formula  space group  case  method  remark  result  experimental value
rhombohedral MgY  No. 166  -  PBEsol  -  bulk modulus 43 GPa  MgY (Pm-3m): bulk modulus 42 GPa (Voigt average from measured stiffnesses)
TiWN2  P-6m2  -  PET-OMAD-S (machine-learned potential)  -  bulk modulus 303 GPa  -
cubic Ni3Si (trinickel silicide)  No. 221  pressure: 6 GPa  r²SCAN  doubtful  resistivity at 300 K 33.9 μΩ cm  Ni3Si (Pm-3m) at ambient pressure: resistivity 90 μΩ cm (295 K, upper end of the range 80–90 quoted in a review's table)
KCdSb  P4/nmm  -  PET-OMAD-S (machine-learned potential)  without LO-TO splitting  highest zone-center phonon 143 cm-1  -
hexagonal CuMgP  No. 194  -  PET-OMat-S (machine-learned potential)  -  elastic constant C44 14.50 GPa; Poisson's ratio (Hill average) 0.360; longitudinal speed of sound in a polycrystal 5.444 km/s; transverse speed of sound in a polycrystal 2.548 km/s; elastic Debye temperature 341.4 K  -
trigonal BeCdSSe  No. 156  -  PBEsol  -  theoretical smallest direct gap 1.007 eV  -
WVN  R3m  -  PBEsol  -  lowest optical phonon at the zone centre (negative if imaginary) 139.7 cm⁻¹; resistivity from phonons at 300 K (in the basal plane) 26.61 μΩ cm; resistivity from phonons at 300 K (along c) 27.58 μΩ cm; electron-phonon coupling constant λ 0.550; electrons' mean free path at 300 K 3.643 nm  -
double perovskite Ba2InO6Sb  -  -  r²SCAN  -  formation energy -2.46 eV/atom  -
zinc-blende ZnS  F-43m  at 3 GPa  PBEsol+D3  -  hole mass (harmonic mean over directions) 0.365 m_e  ZnS (zincblende, F-43m) at ambient pressure: hole mass 0.59 m_e (300 K)
cubic VF2 (vanadium(II) fluoride)  No. 225  -  PBEsol  -  density of states within about 0.2 eV of the Fermi level 0.654 states/eV per atom; mean Fermi velocity 1.920 10⁵ m/s; spin polarisation near the Fermi level 100 %; largest spin moment on one atom 2.371 μB  -
rhombohedral YSF (yttrium sulfide fluoride)  No. 166  -  r²SCAN  -  volume 19.5 Å³/atom  YSF (P63/mmc): volume 19.88 Å³/atom (diffraction)
antifluorite sodium telluride  -  [110] axis strained uniaxially by +0.8%  GW (G0W0 from PBE)  -  theoretical band gap 3.48 eV  -
tetragonal Cl4K2Mg  No. 139  -  r²SCAN  -  volume 27.0 Å³/atom  -
tetragonal BaP2Zn2  No. 139  -  BLYP  -  volume 23.0 Å³/atom  volume 21.37 Å³/atom (diffraction)
trigonal AlBP2  No. 156  biaxial ε_∥ = -0.5%, (11-20) plane  PBEsol  -  shear modulus (Hill average) 72.22 GPa; Young's modulus (Hill average) 178.3 GPa; energy relative to the unstrained cell 0.696 meV/atom; mean in-plane stress, positive in tension -1.399 GPa; Poisson's ratio (Hill average) 0.234  -
NiAs-type palladium monotelluride  -  (0001) biaxial strain, ε_∥ = +1.5%, ε_⊥ = 0  PBEsol  -  resistivity from phonons at 300 K (in the basal plane) 26.31 μΩ cm; resistivity from phonons at 300 K (along c) 18.52 μΩ cm; electron-phonon coupling constant λ 0.676; electrons' mean free path at 300 K 5.190 nm  unstrained PdTe (NiAs-type hexagonal, P63/mmc): resistivity 61.7 μΩ cm (single crystal, 300 K, four-probe resistivity); unstrained PdTe (P63/mmc): electron–phonon coupling constant 0.7 (polycrystal, by McMillan's formula, McMillan formula from Tc and a Debye temperature of 200 K)
vacancy-ordered double perovskite Rb2WCl6  Fm-3m  -  LDA  -  density of states within about 0.2 eV of the Fermi level 0.946 states/eV per atom  -
tetragonal ordered K0.25Na0.75MgSb  No. 107  -  PBEsol  doubtful  mean electronic relative permittivity 9.002; long-wavelength refractive index (mean over directions) 3.000  -
rhombohedral AsB2Sb  No. 160  pressure: 8 GPa  LDA  -  volume 14.6 Å³/atom  -
tetragonal AlCSiZr  No. 123  -  PBEsol  -  volume 15.4 Å³/atom  -
AlB2N2P  I-4m2  -  revTPSS  -  volume 9.4 Å³/atom  -
rhombohedral PbS2Sn  No. 166  -  HSE06@PBE  doubtful: the step to a band edge, which was taken from another method's bands, may not hold here  theoretical band gap 0.00 eV  PbS2Sn (Pnma): optical gap 1.05 eV
Heusler LiPd2Ge  Fm-3m  -3% uniaxial strain along [001]  PBEsol  without LO-TO splitting  highest zone-center phonon 408 cm-1  -
trigonal AlGaInP3  No. 156  [0001] axis strained uniaxially by +2.4%  LDA  -  volume 21.8 Å³/atom  -
Ca3CdHg2  P-3m1  -  LDA  -  density of states within about 0.4 eV of the Fermi level 0.595 states/eV per atom; highest zone-centre vibration of the computed cell 181.1 cm⁻¹; energy of mixing from CaHg and CaCd in the Pm-3m structure -1.396 meV/atom  -
indium(III) antimonide-I  -  -  PBEsol  -  volume 34.7 Å³/atom  volume 33.85 Å³/atom (diffraction)
AlB2-type vanadium diboride  -  pressure: 15 GPa  LDA  -  resistivity times mean free path, ρλ (in the basal plane) 7.263 10⁻¹⁶ Ω m²; resistivity times mean free path, ρλ (along c) 6.100 10⁻¹⁶ Ω m²  -
Zr  Fm-3m  -  r²SCAN  -  bulk modulus 89 GPa  Zr (P63/mmc): bulk modulus 89 GPa
hexagonal Al2CuNi  No. 187  -  PBEsol  -  volume 12.7 Å³/atom  -
cubic AgMgPdSn  No. 216  -  LDA  -  elastic constant C44 58.26 GPa; Poisson's ratio (Hill average) 0.389  -
SrMg2As2  P-3m1  -  PBEsol  -  density 3.859 g/cm³; mean distance to the nearest neighbour 2.770 Å; lattice constant a 4.400 Å; lattice constant c 7.343 Å; mean distance from the Sr site to its 6 nearest neighbours 3.174 Å  -
brucite H2MgO2  -  [11-20] axis strained uniaxially by -0.5%  PBE+D3(BJ)  -  shear modulus (Hill average) 43.52 GPa; Young's modulus (Hill average) 104.4 GPa; energy relative to the unstrained cell 0.129 meV/atom; uniaxial stress, positive in tension -0.770 GPa; Poisson's ratio (Hill average) 0.200  unstrained H2MgO2 (P-3m1): shear modulus 35.8 GPa (Brillouin elastic constants)